When Bi₁₆O₅₆Ti₁₅V (space group P1̄, no. 2) is calculated with r²SCAN (remark: the magnetic order is undecided), the largest atomic moment is 0.80 μB and the magnetisation is 0.01 T.

We ran r²SCAN on Pd₂Ti (space group I4/mmm, no. 139) and found that its volume is 15.2 Å³/atom.

We ran a hydrogen-like model (on r2SCAN's band mass) on a beryllium interstitial defect in rock-salt MgO (remark: a hydrogen-like estimate) and found that its defect's donor level, below the conduction-band bottom is 0.05 eV and its defect's deepest level, from the nearer band edge is 0.21 eV.

We ran r²SCAN on B₂K₃O₁₂Ta₃(0001) (space group P6̄2m, no. 189) and found that its surface energy is 0.80 J/m2.

We ran r²SCAN on CCo₃Nb₃ (space group Fd3̄m, no. 227) and found that its largest atomic moment is 1.76 μB, its magnetisation is 0.56 T, its size of the spin polarisation at Fermi level is 5 % and its lead of parallel spins over the best other order is 53 meV per magnetic atom.

When Na2HgSiTe4 (space group C2) is calculated with r2SCAN+rVV10, the volume is 32.0 Å³/atom.

When CaCu5-type Cu₅Gd is calculated with r²SCAN, the bulk modulus is 121 GPa.

When Li4Co3Ti3Nb2O16 (space group Cm) is calculated with r²SCAN, the shear modulus is 62 GPa and the Young's modulus is 160 GPa.

We ran HSE06 on monoclinic wolframite NbO₄Sc and found that its static permittivity is 24.1.

We ran HSE06 on Ta9O21(PO4) (space group I-4) and found that its calculated least direct gap is 4.46 eV and its calculated band gap with spin-orbit coupling is 4.36 eV.

We ran r²SCAN on Al₂CuTb (space group Cmcm, no. 63) and found that its density is 6.34 g/cm³, its energy above competing phases is 37 meV/atom and its states at Fermi level is 0.32 per eV per atom.

When tetragonal C₂Ca is calculated with B3LYP, the energy of formation is -0.23 eV/atom. When it is measured, the formation enthalpy is -59.8 kJ/mol, or -0.207 eV/atom (C11, 298 K).

When Ba₂GaZn(100) (space group P2₁/m, no. 11) is calculated with r²SCAN, the surface energy is 0.48 J/m2.

When CrN₃₆W₁₈Zn₁₇ (space group C2/m, no. 12) is calculated with r²SCAN, the energy of formation is -0.42 eV/atom.

We ran r²SCAN on CoZr7O16 (space group P1) and found that its net moment is 0.04 μB/atom.

When In₃Rh₂ (space group P3̄m1, no. 164) is calculated with r²SCAN, the density is 9.53 g/cm³, the energy above competing phases is 18 meV/atom, the cohesive energy is 4.06 eV/atom and the states at Fermi level is 0.64 per eV per atom.

When B₁₆CuO₄₈Sr₇Zr₈ (space group P1, no. 1) is calculated with GGA-PBEsol (remark: the magnetic order is undecided), the net moment is 0.01 μB/atom.

We ran r²SCAN on C₃₅ClNb₆Zr₃₀ (space group Cm, no. 8) (no spin) and found that its density is 6.72 g/cm³, its cohesive energy is 7.58 eV/atom and its states at Fermi level is 0.187 per eV per atom.

We ran r²SCAN on Hf₃N₈Y₅ (space group R3̄m, no. 166) and found that its density is 8.54 g/cm³, its energy above competing phases is 7 meV/atom, its cohesive energy is 6.85 eV/atom and its states at Fermi level is 0.20 per eV per atom.

When Li₄N₆Si₂Sr₃ (space group C2/m, no. 12) is calculated with r2SCAN+rVV10, the volume is 12.1 Å³/atom.

We ran r2SCANh on GeO₄₀S₈Sn₇ (space group P1̄, no. 2) and found that its calculated band gap is 4.81 eV.

We ran r2SCAN+rVV10 on pyrochlore Gd₂O₇Zr₂ and found that its energy of formation is -3.81 eV/atom.

When AlGaN₂(101̄0) (space group P3m1, no. 156) is calculated with r2SCAN+rVV10, the surface energy is 2.33 J/m2.

We ran r²SCAN on AuMgSr (space group Pnma, no. 62) and found that its volume is 26.2 Å³/atom.

When FeI₆Zr (space group P3̄1c, no. 163) is calculated with r2SCAN+rVV10, the barrier to sliding is 1.36 meV/Å² and the barrier to sliding, at the harder gap if there are two is 1.36 meV/Å².

When a neutral zirconium vacancy in Cu₂Se₈Tl₂Zr₃ (space group C2/m, no. 12) (Zr-rich) is calculated with r2SCAN+rVV10, the defect formation energy is 5.89 eV.

When Bi₈Ge₇HgSe₂₀ (space group P3m1, no. 156) is calculated with r2SCAN+rVV10, the energy of formation is -0.31 eV/atom.

When zircon-type LuVO4 (space group I41/amd) is calculated with DD-r2SCANH with spin-orbit coupling, the calculated band gap is 5.45 eV. In experiments on LuVO4 (I41/amd), the optical gap is 3.76 eV (at an unstated temperature, by optical absorption, on a single crystal).

When AlRhSc(101) (space group Pnma, no. 62) is calculated with r²SCAN, the surface energy is 1.58 J/m2.

We ran HSE06 on Hg₄S₆Si (space group Cc, no. 9) and found that its net moment is 0.00 μB/atom.

When Ca₂CdO₄Sr(201) (space group Cmmm, no. 65) is calculated with the study of adsorption in HSE06+D4 (starting from r2SCAN's structures), the adsorption energy of F by HSE06+D4 is 0.907 eV.

When CsCl-type LaTl(110) is calculated with r²SCAN, the work function is 3.05 eV.